α′-FeCo, biaxially strained by -2% in the (111) plane / LAK / net magnetization 2.40 Bohr magnetons per atom; vs measured: unstrained FeCo (ordered CsCl type, Pm-3m): saturation moment per atom 2.5 μB (298 K, atomically ordered, approximate value)
rhombohedral BiFeO3 (R3c), -3% biaxial strain in the (0001) plane, other dimensions held / SCAN+rVV10 / net magnetization 0.00 Bohr magnetons per atom; vs measured: BiFeO3 (perovskite): saturation moment per atom 0.01 μB (in a saturating field, 5 K, weak ferromagnetism of canted antiferromagnet, epitaxial film, SQUID magnetometry)
PbNi2O4 (Fd-3m, no. 227) / PBEsol+U / net magnetization 0.57 Bohr magnetons per atom
Pd2Co3La (Cmmm, no. 65) / DFT-LDA / net magnetization 0.77 Bohr magnetons per atom
C38-type manganese aluminum germanide, biaxially strained by -1% in the (110) plane / rev-vdW-DF2 / net magnetization 0.58 Bohr magnetons per atom; vs measured: MnAlGe (P4/nmm): net moment 0.567 μB/atom (extrapolated to 0 K, by magnetisation measurements, on a single crystal)
V4Te7Se (P3m1) / rVV10 / net magnetization 0.40 Bohr magnetons per atom
Ga2Ti4VTa (I4/mmm, no. 139), under biaxial strain of +2% in the (001) plane, other dimensions fixed / r2SCAN meta-GGA / net magnetization 0.33 Bohr magnetons per atom
Co6Ti2ZrGe3 (Immm, no. 71) / r2SCAN+rVV10 / net magnetization 0.50 Bohr magnetons per atom
B2 VFe, under biaxial strain of -3% in the (001) plane, other dimensions fixed / DFT (PBEsol) / net magnetization 0.35 Bohr magnetons per atom; vs measured: unstrained VFe (Pm-3m): saturation moment per atom 0.41 μB (saturation magnetisation)
SnVS3Te (P3m1, no. 156) / DFT-LDA / net magnetization 0.18 Bohr magnetons per atom
Mn2OsSn (F-43m) / DFT-LDA (remark: doubtful) / net magnetization 0.51 Bohr magnetons per atom
Ag2Ti (I4/mmm, no. 139) / AM05 / net magnetization 0.15 Bohr magnetons per atom
Cr6Ta3ZrHf2 (Cmmm, no. 65) / r2SCAN+rVV10 / net magnetization 0.68 Bohr magnetons per atom
Ni2Cu2Ti (I4/mmm, no. 139), same cell size and shape as TiCu2Al2 / r2SCAN+rVV10 / net magnetization 0.46 Bohr magnetons per atom
Mn7Pd (Fm-3m, no. 225), biaxially strained by -2% in the (001) plane / HISS (remark: doubtful: the cells may be in different spin or electronic states, so their differences needn't come from the stated change) / net magnetization 2.32 Bohr magnetons per atom
CuF3 (copper trifluoride) (C2/m, no. 12), biaxially strained by -1.6% in the (001) plane / HSE06+D3(BJ) / net magnetization 0.50 Bohr magnetons per atom
LaGdO2 (C2/m, no. 12) / DFT (PBEsol) / net magnetization 1.70 Bohr magnetons per atom
Cu2NiSnS4 (I-4) / r2SCAN meta-GGA / net magnetization 0.24 Bohr magnetons per atom
Fe2BaSb2 (I4/mmm, no. 139) / DFT (PBEsol) (remark: not the ground state) / net magnetization 0.86 Bohr magnetons per atom
NiCoLaP2 (I-4m2, no. 119) / DFT (PBEsol) / net magnetization 0.22 Bohr magnetons per atom
La2CoNiO6 (R-3), +3.6% shear strain between [11-20] and [1-100] / DFT (PBEsol) / net magnetization 0.21 Bohr magnetons per atom
Er2SbO2 (I4/mmm, no. 139) / DFT (PBEsol) / net magnetization 1.14 Bohr magnetons per atom
PdCo2Fe (P4mm, no. 99) / HLE17 / net magnetization 1.65 Bohr magnetons per atom
Ni2Co2RhNb (Imm2, no. 44) / MS1 / net magnetization 0.73 Bohr magnetons per atom
Mn2C (I4/mcm, no. 140) / LAK / net magnetization 1.82 Bohr magnetons per atom
VSnSe2Te2 (P3m1, no. 156) / rVV10 / net magnetization 0.16 Bohr magnetons per atom
Fe6Mo2CrSi3 (Immm, no. 71) / r2SCAN meta-GGA (remark: doubtful: it relaxed to a cell whose proportions differ from the given one's by over 8%) / net magnetization 0.36 Bohr magnetons per atom
V3NbY4Si4 (I-42m, no. 121), same cell size and shape as Sc4NbV3Si4 / BEEF-vdW / net magnetization 0.04 Bohr magnetons per atom
PrIrPt (Imma), -1% uniaxial strain along [100] / HSE06 hybrid DFT / net magnetization 0.69 Bohr magnetons per atom
NiY (Pm-3m, no. 221), same cell size and shape as YPt / WC / net magnetization 0.00 Bohr magnetons per atom
cubic perovskite CrBaO3 / SCAN (remark: not the ground state) / net magnetization 0.40 Bohr magnetons per atom
Rb4RuO4 (C2/m), +2.25% shear strain between [100] and [010] / DFT (PBEsol) / net magnetization 0.22 Bohr magnetons per atom